Compound; Symmetry; Case; experimental value; Method; Remark; Result
magnesium scandium hafnium oxide MgSc2HfO; P4/mmm, tetragonal; -; -; MACE-MPA-0 (machine-learned potential); -; "C44 69.79 GPa; ν_VRH 0.268; polycrystalline longitudinal sound velocity 5.531 km/s; speed of sound (shear waves, polycrystal) 3.114 km/s; ΘD (elastic) 390.9 K"
Ti-Ni compound Ti7Ni6; R-3m, rhombohedral; +1.5% biaxial strain in the (0001) plane; -; HSE06; -; calculated energy band gap 0.00 eV
Sc-Ag-Ni-Zn compound Sc4AgNi2Zn; R-3m, rhombohedral; -; -; BLYP; doubtful: it includes the strain energy of another functional's geometry; enthalpy of formation -0.42 eV atom⁻¹
Ta-W-Co compound Ta2WCo9; R3m, rhombohedral; -; -; EAM (force field); without LO-TO splitting; ω_max(Γ) 295 cm⁻¹
bismuth oxyselenide; I4/mmm, tetragonal; -0.75% uniaxial strain along [100]; unstrained Bi2O2Se (I4/mmm): volume = 18.49 Å³/atom (diffraction); PBEsol; -; average volume per atom 18.2 A^3/atom
MgNiPt3S5O3; Cm; -; -; PET-OMat-S (machine-learned potential); -; "Hill-averaged shear modulus GH 32.48 GPa; modulus of elasticity (Hill average) 83.02 GPa; ν_VRH 0.278; polycrystalline longitudinal sound velocity 4.055 km/s; speed of sound (shear waves, polycrystal) 2.248 km/s; ΘD (elastic) 287.6 K"
Sn3HfS7Se; R3m, rhombohedral; -2.4% biaxial strain in the (0001) plane; -; MACE-MPA-0 (machine-learned potential); -; average volume per atom 23.6 A^3/atom
Ga2B3As3Sb2; Imm2; -; -; SG4; doubtful: it includes the strain energy of another functional's geometry; enthalpy of formation 0.22 eV atom⁻¹
C4H4O2; P-1; at 4 GPa; -; HSE06+D3; -; "largest O–ligand distance in the first coordination shell 1.238 Å; volume change -18.10 %"
Sc-Cd-Zn compound ScCd2Zn; Fm-3m, cubic; on the lattice of ScAu2Zn; -; mBEEF; -; "average DOS within approximately ±0.2 eV of the Fermi level 0.299 states/eV per atom; mean Fermi velocity ⟨vF⟩ 8.116 10⁵ m/s"
Pd6SbTe2; I4mm, tetragonal; -0.5% biaxial strain in the (001) plane; -; PBEsol+DMFT; -; "maximum PM-phase persistent d-shell moment 0.025 μB; highest instantaneous on-site magnetic moment of the d electrons 0.719 μB; effective mass enhancement 1.039"
Rh-Pt-Pd compound RhPt3Pd2; P4/mmm, tetragonal; -; -; MACE-MPA-0 (machine-learned potential); without LO-TO splitting; ω_max(Γ) 193 cm⁻¹
Mo-Ni compound Mo4Ni; Fmmm, orthorhombic; -; -; r²SCAN; -; "density 10.01 g/cm^3; avg. NN distance rNN 2.590 Å; a 3.203 Å; lattice parameter b 4.291 Å; lattice constant c 21.36 Å; average distance from the Mo site to the atoms in its nearest-neighbour shell 2.822 Å"
Cr-Rh compound CrRh2; Cm, monoclinic; -; -; PBEsol; -; "density 11.17 g/cm^3; avg. NN distance rNN 2.538 Å; a 9.580 Å; lattice parameter b 2.649 Å; lattice constant c 6.219 Å; cell angle beta (conventional cell) 103.8 deg"
zirconium scandium carbide ZrScC4; P6/mmm, hexagonal; -; -; HSE06; -; "C33 330.4 GPa; C44 135.3 GPa; ν_VRH 0.302; polycrystalline longitudinal sound velocity 8.573 km/s; speed of sound (shear waves, polycrystal) 4.569 km/s; ΘD (elastic) 741.3 K"
YScSe2O6F2; Pm; +0.8% biaxial strain in the (010) plane; -; PBEsol; -; average volume per atom 15.5 A^3/atom
AlGaN2; R-3m; -; -; PBEsol; -; average volume per atom 8.9 A^3/atom
VSn2; P6222; -; -; BEEF-vdW; -; magnetization M 0.29 μ_B/atom
Ru4CoNi3; Imm2; at 10 GPa; -; r²SCAN; -; average volume per atom 11.8 A^3/atom
Pb3SnCd2Te6; P-3m1; P-3m1 order with 17% unlike pairs; -; PBEsol; -; enthalpy of formation -0.32 eV atom⁻¹
Ti6NiPt; Pm-3; -; -; PBEsol; -; average volume per atom 15.0 A^3/atom
Ta-Co-Ni-Al compound TaCoNiAl5; Pmm2, orthorhombic; -; -; optPBE-vdW; -; average volume per atom 14.3 A^3/atom
CeNiAlSi3; Cmcm; -; -; HSE06; doubtful: it relaxed to a cell whose proportions differ from the given one's by over 8%; enthalpy of formation -0.51 eV atom⁻¹
cesium potassium vanadium bromide Cs2KVBr6; Fm-3m, cubic; spins ferromagnetic; -; r²SCAN; -; enthalpy of formation -1.81 eV atom⁻¹
YBO2Se; Cmc21; +1.2% uniaxial strain along [010]; -; r²SCAN; doubtful; harmonic average of the effective mass of holes over crystal directions 0.732 m0
Zr-Pt-Al compound Zr6PtAl2; P-62m, hexagonal; -; -; MACE-MPA-0 (machine-learned potential); -; enthalpy of formation -0.49 eV atom⁻¹
nickel selenate; Cmcm, orthorhombic; -; -; PBEsol+U; not the ground state; maximum local spin moment 1.783 μB
Cu3Co4Ru; Cm; -; -; HSEsol; -; "average DOS within approximately ±0.2 eV of the Fermi level 0.252 states/eV per atom; electron spin polarization in an energy window around EF -4.71 %; maximum local spin moment 2.158 μB"
NiAs-type AlAs; P63/mmc; -1% biaxial strain in the (0001) plane; -; LDA; -; "average DOS within approximately ±0.2 eV of the Fermi level 0.217 states/eV per atom; mean Fermi velocity ⟨vF⟩ 6.427 10⁵ m/s; elastic strain energy 1.396 meV per atom; half-trace of the in-plane stress tensor (compression negative) -1.573 GPa"
SnGe2C; P3m1, trigonal; -; -; r²SCAN+rVV10; -; calculated energy band gap 0.00 eV
Fe5PtPdNi; Amm2; -; -; GAM; -; magnetization M 1.98 μ_B/atom
Li2CdGeSe2Te2; Fmm2; -; -; SevenNet-0 (machine-learned potential); -; bulk modulus K 27 GPa